Simulation summary

According to DFT (PBEsol), tantalum pentoxide (space group Cmmm) has a theoretical VBM–CBM gap of 2.17 eV. Experiment gives Ta2O5 (Amm2) a band gap of 4.0 eV (powder, diffuse reflectance).
At the rev-vdW-DF2 level, Rb2Pd3S4 (space group Fddd) shows an E_f of -0.81 eV atom⁻¹.
At the r2SCAN meta-GGA level, HfGeSi4N8 (space group R3m) (-3% biaxial strain in (10-10), no Poisson relaxation) shows a harmonic mean of the directional hole effective masses of 0.709 mₑ.
According to GW (G₀W₀@PBE), bromellite (beryllium oxide) (under biaxial strain of +2.4% in the (0001) plane) has a theoretical direct gap E_g,dir of 9.606 eV. In the lab, unstrained BeO (P63mc) shows a band gap of 10.59 eV (ground-state structure, not zinc-blende).
According to DFT (PBE), an atomically thin sheet of titanium diselenide has a unit-cell parameter a of 3.538 Å, an average distance from each atom to its closest neighbor of 2.565 Å and a thickness t measured between outermost atomic centres of 3.102 Å.
At the SevenNet-l3i5 (machine-learned potential) level, ordered MnSe0.5Te0.5 (space group P-6m2) (ε_[0001] = -2.4%, uniaxial) shows a mean atomic volume of 21.3 A^3/atom.
According to DFT (PBEsol), ZrSiC2 (space group R3m) (pressurized to 7.5 GPa) (remark: doubtful) has a CBM effective mass of 0.71 mₑ.
At the MACE-MPA-0 (machine-learned potential) level, Sn2PbZrO6 (space group Fm-3m) shows a lowest q = 0 optical phonon frequency ν_opt (minus sign if imaginary) of -231.9 1/cm.
According to DFT (PBE), an atomically thin sheet of ZrSnS4 (+1% in-plane uniaxial strain perpendicular to the shortest lattice vector) has a lowest q = 0 optical phonon frequency ν_opt (minus sign if imaginary) of 27.93 1/cm.
According to DFT (PBE), MgSbF5 (space group P2_1/c) (under biaxial strain of +0.8% in the (010) plane) has a unit-cell parameter a of 5.688 Å, a b of 10.11 Å, a lattice parameter c of 8.188 Å, a density ρ of 3.923 g/cm³, an average distance from each atom to its closest neighbor of 2.008 Å and a shortest Sb–neighbor distance in the first coordination shell of 2.027 Å.
According to MACE-MPA-0 (machine-learned potential), aluminum antimonide (under biaxial strain of +1.6% in the (001) plane) has an energy relative to the unstrained structure of 3.330 meV per atom and an average in-plane normal stress (+ tensile, − compressive) of 1.098 GPa.
At the DFT (PBE) level, InGaAlSb3 (space group Imm2) (remark: doubtful) shows a polycrystalline shear modulus in the Voigt-Reuss-Hill approximation of 23.62 GPa, a Young's modulus (Voigt–Reuss–Hill average) of 59.45 GPa, a Poisson's ratio from the Hill-averaged bulk and shear moduli of 0.259, a H_V (empirical estimate) of 3.567 GPa, a polycrystalline longitudinal sound velocity of 3.823 km s⁻¹ and an aggregate shear-wave velocity V_S of 2.182 km s⁻¹.